First-principles data

According to PET-OMAD-S (machine-learned potential), intermetallic Cu2Ag (P63/mmc) has a lowest zone-center optical phonon frequency (negative if imaginary) of -88.11 cm-1.

At the rVV10 level, C10H9N3 (P-1) (at 1 GPa) shows a hole effective mass mh* harmonically averaged over directions of 2.812 m_e.

At the rigid-ion Morse (force field) level, cassiterite (tin dioxide) (uniaxially strained by -0.8% along [110]) shows an average volume per atom of 12 Å3/atom. As measured, unstrained SnO2 (P42/mnm) has a volume of 11.92 Å³/atom (diffraction).

At the r2SCAN+D3(BJ) level, C10H4F2O2S (Pnma) shows a calculated band gap Eg of 3.5 eV.